First-principles data

Crystal & Symmetry & System & Functional & Result & experiment \\
\hline
Pt2Cu & C2/m, #12 & Zn dopant on a Cu site (next to 2 Cu and 10 Pt), 25% Zn & HSE12 & average DOS within approximately ±0.4 eV of the Fermi level 0.453 states/eV per atom & - \\
ScHf5N5 & P-1, #2 & neutral interstitial N, 33-atom cell & r2SCAN meta-GGA & average DOS within approximately ±0.4 eV of the Fermi level 0.281 states/eV per atom & - \\
Heusler Co2FeSi & - & - & SOGGA & average DOS within approximately ±0.4 eV of the Fermi level 1.113 states/eV per atom; spin polarization near EF -66.67 %; maximum atom-resolved spin moment 2.714 μB & ordered moment = 2.6 μB (L2_1 full Heusler, for Fe, 300 K, XMCD at L2) \\
Mg2YSi2 & P4/mmm, #123 & neutral vacancy on the Y sublattice, 30-atom cell & r2SCAN meta-GGA & average DOS within approximately ±0.4 eV of the Fermi level 0.288 states/eV per atom & - \\
Sc3PtAu2In3 & P31m, #157 & - & r2SCAN+SOC & average DOS within approximately ±0.4 eV of the Fermi level 0.404 states/eV per atom & - \\
hexagonal NbB2 & - & Ru dopant on a Nb site, 25% Ru & DFT-LDA & average DOS within approximately ±0.4 eV of the Fermi level 0.323 states/eV per atom & - \\
TiNb3CN3 & Pm-3m & neutral C vacancy, 32-atom cell & SCAN+rVV10 & average DOS within approximately ±0.4 eV of the Fermi level 0.433 states/eV per atom & - \\
TiFeNiAl & F-43m, #216 & neutral vacancy on the Ni sublattice, 32-atom cell & DFT (PBEsol) & average DOS within approximately ±0.4 eV of the Fermi level 0.621 states/eV per atom; spin polarization near EF 3.90 %; net magnetic moment of the simulation cell (spin only) 1.175 μB & - \\
Au12Ag3Ga & P4/mmm, #123 & neutral vacancy on the Au sublattice (site 3 of 5), 32-atom cell & DFT (PBEsol) & average DOS within approximately ±0.4 eV of the Fermi level 0.317 states/eV per atom & - \\
Sr4Rh2Au2CN & I4/mmm, #139 & - & HISS+SOC & average DOS within approximately ±0.4 eV of the Fermi level 0.244 states/eV per atom; ΔH_mix relative to Sr2RhAuN (P4/mmm) and Sr2RhAuC (P4/mmm) -47.41 meV atom⁻¹ & - \\
Ba2Ga3Si & Fmmm & In substituting for Si, 1 in 4 & vdW-DF3-opt1 & average DOS within approximately ±0.4 eV of the Fermi level 0.547 states/eV per atom & - \\
NiAl5 & I4/mcm & neutral Ni vacancy, 48-atom cell & r2SCAN meta-GGA & average DOS within approximately ±0.4 eV of the Fermi level 0.289 states/eV per atom & - \\
La2AuGe & P21/m & neutral La-on-Au antisite, 32-atom cell & HSE06 hybrid DFT & average DOS within approximately ±0.4 eV of the Fermi level 0.700 states/eV per atom & - \\
Ti5Hf2C2N5 & P-1, #2 & - & r2SCAN meta-GGA & average DOS within approximately ±0.4 eV of the Fermi level 0.312 states/eV per atom & - \\
Ti3Bi & C2, #5 & - & DFT (PBEsol) & average DOS within approximately ±0.4 eV of the Fermi level 1.087 states/eV per atom & - \\
TaNb2Se3 & R32, #155 & - & HSE06 hybrid DFT & average DOS within approximately ±0.4 eV of the Fermi level 0.512 states/eV per atom & - \\
BaGe6 & P21/m & Sr substituting for Ba, 1 in 4 & DFT (PBEsol) & average DOS within approximately ±0.4 eV of the Fermi level 0.310 states/eV per atom & - \\
Si6C5Ge & Pm & P substituting for C (site 5 of 5), 20% P & HSE06 hybrid DFT & average DOS within approximately ±0.4 eV of the Fermi level 0.110 states/eV per atom & - \\
Ti3Nb2Al2C3 & R-3m, #166 & neutral N interstitial, 40-atom cell & r2SCAN meta-GGA & average DOS within approximately ±0.4 eV of the Fermi level 0.376 states/eV per atom & - \\
Fe2RhPd & P4/mmm & Li substituting for Pd, 1 in 8 & r2SCAN meta-GGA & average DOS within approximately ±0.4 eV of the Fermi level 0.573 states/eV per atom; net magnetic moment of the simulation cell (spin only) 0.000 μB; maximum atom-resolved spin moment 3.146 μB & - \\
MgTi2Sn & P4/mmm, #123 & neutral vacancy on the Mg sublattice, 32-atom cell & mTASK & average DOS within approximately ±0.4 eV of the Fermi level 0.732 states/eV per atom & - \\
TiTe2 & P63mc, #186 & neutral vacancy on the Te sublattice (site 2 of 2), 24-atom cell & optPBE-vdW & average DOS within approximately ±0.4 eV of the Fermi level 0.730 states/eV per atom & - \\
B19 TiPd & - & - & optB86b-vdW & average DOS within approximately ±0.4 eV of the Fermi level 1.214 states/eV per atom & - \\
YHf2Rh3 & P4/mmm & neutral Y vacancy, 24-atom cell & HSE06 hybrid DFT & average DOS within approximately ±0.4 eV of the Fermi level 0.478 states/eV per atom & - \\